Calculated properties

formula; space group; system; observed; theory; remark; result
rutile vanadium dioxide; -; (110)-layered antiferromagnetic order; VO2 (tetragonal, P42/mnm): density 4.65 g/cm³ (theoretical density); DFT-PBE; -; "D_calc 4.616 g cm⁻³; mean nearest-neighbour (NN) spacing 1.917 Å"
monoclinic niobium pentoxide; P2/m, No. 10; -; density 4.55 g/cm³ (H-Nb2O5), a = 21.08, b = 3.83, c = 19.33 Å (298 K, powder X-ray diffraction, on the paper's own axes); DFT-r2SCAN; -; "D_calc 4.566 g cm⁻³; mean nearest-neighbour (NN) spacing 1.922 Å; lattice parameter along the a axis 3.835 Å; lattice constant b 3.852 Å; unit-cell edge length c 6.780 Å; ∠(a, c) of the conventional cell 105.1 deg"
cubic NaSb2; Fd-3m, No. 227; -; -; DFT-r2SCAN; -; "D_calc 4.894 g cm⁻³; mean nearest-neighbour (NN) spacing 3.357 Å; lattice parameter along the a axis 8.977 Å; average Sb-site bond length (6 nearest neighbors) 3.174 Å"
rhombohedral Al2InScS6; R3, No. 146; -; -; DFT-PBEsol; -; "D_calc 3.528 g cm⁻³; mean nearest-neighbour (NN) spacing 2.436 Å; lattice parameter along the a axis 6.269 Å; unit-cell edge length c 16.84 Å; average distance from the S site to its first coordination shell 2.459 Å"
B2 PtTi; Pm-3m, No. 221; -; a = 3.192 Å (B2); DFT-PBE; -; "D_calc 12.59 g cm⁻³; mean nearest-neighbour (NN) spacing 2.751 Å; lattice parameter along the a axis 3.176 Å; average Pt-site bond length (8 nearest neighbors) 2.751 Å"
tetragonal HgInO; P4/mmm, No. 123; -; -; DFT-PBEsol; -; "D_calc 9.714 g cm⁻³; mean nearest-neighbour (NN) spacing 2.420 Å; lattice parameter along the a axis 3.412 Å; unit-cell edge length c 4.865 Å; average Hg-site bond length (4 nearest neighbors) 2.413 Å"
cubic Ru3Si; Fm-3m, No. 225; -; -; DFT-PBE; -; "D_calc 10.06 g cm⁻³; mean nearest-neighbour (NN) spacing 2.609 Å; lattice parameter along the a axis 6.024 Å; average Ru-site bond length (8 nearest neighbors) 2.609 Å"
tetragonal SnBa2Te4; I4/mmm, No. 139; -; -; DFT-PBEsol; -; "D_calc 5.495 g cm⁻³; mean nearest-neighbour (NN) spacing 3.003 Å; lattice parameter along the a axis 5.645 Å; unit-cell edge length c 17.14 Å; average Sn-site bond length (6 nearest neighbors) 2.863 Å"
tetragonal Ni3IrSi8; P4/mmm, No. 123; -; -; DFT-PBE; -; "D_calc 5.893 g cm⁻³; mean nearest-neighbour (NN) spacing 2.368 Å; lattice parameter along the a axis 3.916 Å; unit-cell edge length c 10.90 Å; average Ir-site bond length (8 nearest neighbors) 2.452 Å"
HfTi3O8; P-42m; -; -; DFT-PBEsol; -; "D_calc 6.277 g cm⁻³; mean nearest-neighbour (NN) spacing 1.905 Å; lattice parameter along the a axis 4.836 Å; unit-cell edge length c 5.091 Å; average distance from the Ti site to its first coordination shell 2.050 Å"
HfSi4C5; R3m; -; -; DFT-PBE; -; "D_calc 5.048 g cm⁻³; mean nearest-neighbour (NN) spacing 1.925 Å; lattice parameter along the a axis 3.171 Å; unit-cell edge length c 39.75 Å; average Hf-site bond length (4 nearest neighbors) 2.115 Å"
hexagonal VRb2CS; P-6m2, No. 187; -; -; DFT-PBEsol; -; "D_calc 3.797 g cm⁻³; mean nearest-neighbour (NN) spacing 2.616 Å; lattice parameter along the a axis 3.475 Å; unit-cell edge length c 11.12 Å; average Rb-site bond length (4 nearest neighbors) 3.092 Å"
MnPtNi6; Pmm2; -; -; DFT-PBEsol; -; "D_calc 11.06 g cm⁻³; mean nearest-neighbour (NN) spacing 2.485 Å; lattice parameter along the a axis 4.093 Å; lattice constant b 5.041 Å; unit-cell edge length c 4.380 Å; average Mn-site bond length (12 nearest neighbors) 2.519 Å"
tetragonal Mg2CdO3; I-4m2, No. 119; -; -; DFT-PBE; -; "D_calc 4.233 g cm⁻³; mean nearest-neighbour (NN) spacing 2.035 Å; lattice parameter along the a axis 3.371 Å; unit-cell edge length c 14.43 Å; average Mg-site bond length (4 nearest neighbors) 2.003 Å"
orthorhombic ordered Zr0.5Hf0.5O2; Cmmm, No. 65; -; -; DFT-PBEsol; -; "D_calc 7.368 g cm⁻³; mean nearest-neighbour (NN) spacing 2.080 Å; lattice parameter along the a axis 6.827 Å; lattice constant b 6.842 Å; unit-cell edge length c 3.220 Å; average Zr-site bond length (6 nearest neighbors) 2.096 Å"
cubic spinel germanium nitride; -; -; density 6.57 g/cm³ (γ, spinel), a = 8.213 Å (powder, X-ray diffraction); DFT-PBEsol; -; "D_calc 6.520 g cm⁻³; mean nearest-neighbour (NN) spacing 1.925 Å; lattice parameter along the a axis 8.233 Å; minimum nearest-neighbour distance for Ge 1.898 Å"
BaSrNbPbO6; Pmmm; -; -; DFT-r2SCAN; -; "D_calc 6.701 g cm⁻³; mean nearest-neighbour (NN) spacing 2.204 Å; lattice parameter along the a axis 4.192 Å; lattice constant b 6.005 Å; unit-cell edge length c 6.114 Å; average Pb-site bond length (6 nearest neighbors) 2.253 Å"
hexagonal NiPtRu6; P-6m2, No. 187; -; -; DFT-PBEsol; -; "D_calc 13.51 g cm⁻³; mean nearest-neighbour (NN) spacing 2.619 Å; lattice parameter along the a axis 5.361 Å; unit-cell edge length c 4.248 Å; average Ru-site bond length (12 nearest neighbors) 2.656 Å"
tetragonal SnHfSr2O6; P4/mmm, No. 123; -; -; DFT-PBEsol; -; "D_calc 6.956 g cm⁻³; mean nearest-neighbour (NN) spacing 2.205 Å; lattice parameter along the a axis 5.757 Å; unit-cell edge length c 4.095 Å; average Sr-site bond length (4 nearest neighbors) 2.878 Å"
rhombohedral W2Ta3C3Si2; R3m, No. 160; -; -; DFT-PBEsol; -; "D_calc 12.96 g cm⁻³; mean nearest-neighbour (NN) spacing 2.251 Å; lattice parameter along the a axis 3.060 Å; unit-cell edge length c 47.53 Å; average W-site bond length (3 nearest neighbors) 2.099 Å"
Ta2VSi6; C222; -; -; DFT-PBE; -; "D_calc 7.573 g cm⁻³; mean nearest-neighbour (NN) spacing 2.537 Å; lattice parameter along the a axis 4.718 Å; lattice constant b 8.271 Å; unit-cell edge length c 6.533 Å; average V-site bond length (10 nearest neighbors) 2.658 Å"
Co2As; P4/nmm; -; Co2As (phase not stated): density 8.28 g/cm³; DFT-r2SCAN; -; "D_calc 8.687 g cm⁻³; mean nearest-neighbour (NN) spacing 2.299 Å; lattice parameter along the a axis 3.571 Å; unit-cell edge length c 5.780 Å; average distance from the Co site to its first coordination shell 2.547 Å"
cubic Au2Sb; Fd-3m, No. 227; -; -; DFT-PBEsol; -; "D_calc 14.14 g cm⁻³; mean nearest-neighbour (NN) spacing 2.936 Å; lattice parameter along the a axis 7.853 Å; average Sb-site bond length (16 nearest neighbors) 3.292 Å"
trigonal NbW3S5Se3; P3m1, No. 156; -; -; r2SCAN+D3(BJ); -; "D_calc 7.510 g cm⁻³; mean nearest-neighbour (NN) spacing 2.453 Å; lattice parameter along the a axis 3.254 Å; unit-cell edge length c 25.11 Å; average Nb-site bond length (6 nearest neighbors) 2.503 Å"
paraelectric lithium tantalate; -; -; "a = 5.22, c = 13.763 Å (trigonal); LiTaO3 (R3c): density 7450 kg/m³ (single crystal, trigonal 3m)"; DFT-PBEsol; -; "D_calc 7.443 g cm⁻³; mean nearest-neighbour (NN) spacing 1.968 Å; lattice parameter along the a axis 5.172 Å; average Ta-site bond length (6 nearest neighbors) 1.976 Å"
Heusler Ni2MgIn; Fm-3m; -; a = 6.167 Å (Cu2MnAl type); DFT-PBEsol; -; "D_calc 7.516 g cm⁻³; mean nearest-neighbour (NN) spacing 2.640 Å; lattice parameter along the a axis 6.097 Å; average In-site bond length (8 nearest neighbors) 2.640 Å"
tetragonal ordered Hf0.25Zr0.75S2; P4/mmm, No. 123; -; -; DFT-PBEsol; -; "D_calc 4.992 g cm⁻³; mean nearest-neighbour (NN) spacing 2.671 Å; lattice parameter along the a axis 4.369 Å; unit-cell edge length c 12.35 Å; average S-site bond length (4 nearest neighbors) 2.675 Å"
cubic ordered Tm2Mg0.5Hg0.5S4; F-43m, No. 216; -; -; DFT (LDA); -; "D_calc 5.946 g cm⁻³; mean nearest-neighbour (NN) spacing 2.530 Å; lattice parameter along the a axis 10.89 Å; average Mg-site bond length (4 nearest neighbors) 2.455 Å"
Al2TeSe; R3m; -; -; PBE+D3(BJ); -; "D_calc 3.943 g cm⁻³; mean nearest-neighbour (NN) spacing 2.549 Å; lattice parameter along the a axis 3.902 Å; unit-cell edge length c 24.96 Å; average Al-site bond length (4 nearest neighbors) 2.565 Å"
W2GeSiO8; Pmmm; -; -; DFT-PBE; -; "D_calc 7.941 g cm⁻³; mean nearest-neighbour (NN) spacing 1.895 Å; lattice parameter along the a axis 2.780 Å; lattice constant b 6.649 Å; unit-cell edge length c 6.747 Å; average W-site bond length (6 nearest neighbors) 2.017 Å"
tetragonal Mn2ThSi2; I4/mmm, No. 139; -; a = 4.021, c = 10.493 Å (diffraction); DFT-PBEsol; not the ground state; "D_calc 8.258 g cm⁻³; mean nearest-neighbour (NN) spacing 2.499 Å; lattice parameter along the a axis 3.948 Å; unit-cell edge length c 10.27 Å; average Mn-site bond length (4 nearest neighbors) 2.355 Å"
tetragonal FeLi2Te2; P-4m2, No. 115; (110)-layered antiferromagnetic order; -; DFT-PBE; -; "D_calc 4.251 g cm⁻³; mean nearest-neighbour (NN) spacing 2.710 Å"